1. Pt2B (P63/mmc): GGA-PBE a 2.940 Å, cell length c 10.420 Å
2. orthorhombic Bi2S3: rev-vdW-DF2, under hydrostatic pressure compression modulus 35 GPa [experiment: bulk modulus = 36.6 GPa]
3. C16 NiZr2 (I4/mcm, no. 140): revPBE mean atomic volume 18.8 A^3/atom [experiment: volume = 18.32 Å³/atom (diffraction)]
4. skutterudite Ru4PrP12: GGA-PBE mean atomic volume 15.7 A^3/atom
5. calomel (HgCl): rVV10 (remark: without LO-TO splitting) highest Γ-point phonon frequency 244 cm^-1 [experiment: highest zone-centre phonon = 275 cm⁻¹ (Raman scattering)]
6. NiLuC2 (Amm2, no. 38): r²SCAN0 mean atomic volume 11.4 A^3/atom
7. CoB (Pnma, no. 62): GGA-PBE E_form -0.40 eV atom⁻¹
8. anosovite-type Ta3N5: GGA-PBE mean atomic volume 13.0 A^3/atom [experiment: volume = 12.82 Å³/atom (diffraction)]
9. Lu5Ge3 (P63/mcm, no. 193): PBE+D3 E_form -0.83 eV atom⁻¹ [experiment: formation enthalpy = -745 kJ/mol, or -0.965 eV per atom (give or take 0.023, at 298 K)]
10. 1T-HfTe2: r²SCAN a 4.010 Å, cell length c 7.006 Å [experiment: a = 3.95, c = 6.69 Å (1T)]
11. SbSeI (Pnma): vdW-DF-cx (remark: without LO-TO splitting) highest Γ-point phonon frequency 204 cm^-1 [experiment: SbSeI (Pnma): highest zone-centre phonon = 206 cm⁻¹ (film, Raman scattering)]
12. L12 Rh3Zr: DFT-LDA a 3.876 Å [experiment: a = 3.887 Å (Cu3Au-type, rhodium-rich end of homogeneity range)]
13. L12 AlNi3: vdW-DF2 E_form -0.42 eV atom⁻¹ [experiment: formation enthalpy = -153.1 kJ/mol (cubic, 298 K)]
14. ferberite (FeWO4) (P2/c): vdW-DF3-opt2 a 4.663 Å, unit cell dimension b 5.678 Å, cell length c 4.949 Å, angle between the a and c axes 89.31 degrees [experiment: a = 4.742, b = 5.722, c = 4.971 Å (synchrotron powder XRD, on the paper's own axes)]
15. full-Heusler MnRu2Ge: r²SCAN binding energy per atom relative to free atoms 5.27 eV atom⁻¹
16. monoclinic MnBiO3 (C2/c, no. 15): PBE+U mean atomic volume 13.1 A^3/atom